With CHGNet 0.3.0 (machine-learned potential), we obtain for wurtzite AlSb in P63mc a volume of 30 Å³ per atom. In the lab, AlSb (F-43m) shows a volume of 28.86 Å³/atom (diffraction).